crystal	symmetry	system	theory	remark	result	experiment
CoRhAs	No. 189	-	r2SCAN meta-GGA	-	DOS within ~0.2 eV of EF 0.638 states/eV per atom; spin polarisation in the vicinity of the Fermi level -36.02 %; highest spin magnetic moment among all atomic sites 1.628 Bohr magnetons	-
Ti4C3N	No. 221	-	DFT-LDA	-	DOS within ~0.2 eV of EF 0.224 states/eV per atom	-
L12 NiAu3	-	+1.5% uniaxial strain along [110]	RPBE	doubtful	DOS within ~0.2 eV of EF 0.630 states/eV per atom; mean Fermi speed 4.954 10⁵ m/s	-
B1 FeO	-	+3% uniaxial strain along [111]	r2SCAN meta-GGA	-	DOS within ~0.2 eV of EF 0.602 states/eV per atom; mean Fermi speed 3.133 10⁵ m/s; spin polarisation in the vicinity of the Fermi level -99.97 %; highest spin magnetic moment among all atomic sites 3.676 Bohr magnetons	FeO (Fm-3m): ordered moment = 4.03 μB (for Fe, for the composition Fe₀.₉₉O, at 8 K, by neutron diffraction, on a powder)
Cd2ZrTiO6	P4/mmm	-	DFT-LDA	doubtful	DOS within ~0.2 eV of EF 0.052 states/eV per atom	-
Fe4PtPdNi2	No. 25	-4.5% biaxial strain in the (100) plane, other dimensions held	DFT (PBEsol)	doubtful	DOS within ~0.2 eV of EF 0.898 states/eV per atom; strain energy Es 80.20 meV/atom	-
CaCuSi	No. 189	-	DFT (PBE)	-	DOS within ~0.2 eV of EF 0.506 states/eV per atom	-
WReS4	-	atomically thin sheet	DFT (PBEsol)	-	DOS within ~0.2 eV of EF 0.489 states/eV per atom	-
ReTe2	No. 164	-	LAK	-	DOS within ~0.2 eV of EF 0.599 states/eV per atom; mean Fermi speed 4.722 10⁵ m/s; spin polarisation in the vicinity of the Fermi level -14.71 %; highest spin magnetic moment among all atomic sites 2.346 Bohr magnetons	-
MoN	P63/mmc	-0.8% biaxial strain in the (0001) plane	r2SCAN meta-GGA	-	DOS within ~0.2 eV of EF 0.359 states/eV per atom; strain energy Es 3.031 meV/atom; average in-plane normal stress (+ tensile, − compressive) -6.059 GPa	-
RuNiAgAl2	I4mm	-	DFT (PBE)	-	DOS within ~0.2 eV of EF 0.503 states/eV per atom	-
Ru2FeTa	No. 225	-	r2SCAN meta-GGA	-	DOS within ~0.2 eV of EF 0.284 states/eV per atom; mean Fermi speed 4.962 10⁵ m/s; spin polarisation in the vicinity of the Fermi level -24.60 %; highest spin magnetic moment among all atomic sites 3.474 Bohr magnetons	-
TiPS3	No. 148	on the lattice of TiPSe3	PBE+D3(BJ)	-	DOS within ~0.2 eV of EF 0.509 states/eV per atom; spin polarisation in the vicinity of the Fermi level 13.96 %; highest spin magnetic moment among all atomic sites 0.647 Bohr magnetons	-
TiCoTe4	No. 10	-	DFT (PBE)	-	DOS within ~0.2 eV of EF 0.533 states/eV per atom	-
TaZrV2Si4	No. 25	-	DFT (PBE)	-	DOS within ~0.2 eV of EF 0.685 states/eV per atom	-
Co2NiCu	I4/mmm	-	DFT (PBEsol)	-	DOS within ~0.2 eV of EF 1.156 states/eV per atom; mean Fermi speed 2.722 10⁵ m/s; spin polarisation in the vicinity of the Fermi level -72.96 %; highest spin magnetic moment among all atomic sites 1.714 Bohr magnetons	-
Zr2SC MAX phase	-	-	DFT (PBE)	-	DOS within ~0.2 eV of EF 0.195 states/eV per atom	-
WCrGe2Si2	No. 38	-	r2SCAN meta-GGA	doubtful	DOS within ~0.2 eV of EF 0.097 states/eV per atom	-
VSe	No. 225	started as rocksalt	DFT (PBE)	not the ground state	DOS within ~0.2 eV of EF 1.341 states/eV per atom; mean Fermi speed 1.980 10⁵ m/s; spin polarisation in the vicinity of the Fermi level 83.52 %; highest spin magnetic moment among all atomic sites 2.332 Bohr magnetons	-
CoAu2AgSn4	P2/m	+1% uniaxial strain along [010]	DFT (PBEsol)	-	DOS within ~0.2 eV of EF 0.545 states/eV per atom; spin polarisation in the vicinity of the Fermi level -4.19 %; highest spin magnetic moment among all atomic sites 0.290 Bohr magnetons; strain energy Es 0.476 meV/atom; σ (uniaxial, tension positive) 0.730 GPa	-
LaVO3	No. 167	+4.5% shear strain between [11-20] and [1-100]	AM05	-	DOS within ~0.2 eV of EF 0.572 states/eV per atom; spin polarisation in the vicinity of the Fermi level 88.83 %; highest spin magnetic moment among all atomic sites 1.656 Bohr magnetons	unstrained LaVO3 (distorted perovskite, Pnma): ordered moment = 1.3 μB (for V, neutron scattering)
RbP3C5	No. 38	-	DFT (PBE)	-	DOS within ~0.2 eV of EF 0.098 states/eV per atom	-
ordered CdS0.5Se0.25Te0.25	No. 99	-	optB86b-vdW	-	DOS within ~0.2 eV of EF 0.124 states/eV per atom	-
In4C2Sn	No. 160	-	rev-vdW-DF2	-	DOS within ~0.2 eV of EF 0.298 states/eV per atom	-
C40 TaGe2	-	-	r2SCAN meta-GGA	-	DOS within ~0.2 eV of EF 0.358 states/eV per atom	-
NaCl-type SnSb	-	+0.5% uniaxial strain along [001]	SCAN	-	DOS within ~0.2 eV of EF 0.441 states/eV per atom; mean Fermi speed 14.09 10⁵ m/s; strain energy Es 0.302 meV/atom; σ (uniaxial, tension positive) 0.684 GPa	-
Ru6Ge2Si	P-6	+0.5% biaxial strain in the (0001) plane	PW91	-	DOS within ~0.2 eV of EF 0.841 states/eV per atom; strain energy Es 0.663 meV/atom; average in-plane normal stress (+ tensile, − compressive) 1.790 GPa	-
B2 IrAl	-	-	DFT-LDA	doubtful	DOS within ~0.2 eV of EF 0.288 states/eV per atom	-
TaNb2C3	Amm2	on the lattice of TaNb2N3	DFT (PBE)	-	DOS within ~0.2 eV of EF 0.737 states/eV per atom	-
TiNbRuAl	No. 216	at 7.5 GPa	revTPSS	-	DOS within ~0.2 eV of EF 1.191 states/eV per atom; mean Fermi speed 2.629 10⁵ m/s	-
ordered Ba0.25Sr0.75	No. 225	-	PBE+SOC	-	DOS within ~0.2 eV of EF 1.409 states/eV per atom; mean Fermi speed 2.258 10⁵ m/s; shear modulus (VRH average) 5.58 GPa; E_Hill 14.32 GPa; C11 13.09 GPa; C12 9.90 GPa	-
Ru2Ni	No. 129	-2% biaxial strain in the (100) plane	r2SCAN meta-GGA	-	DOS within ~0.2 eV of EF 1.218 states/eV per atom; strain energy Es 18.83 meV/atom; average in-plane normal stress (+ tensile, − compressive) -11.80 GPa	-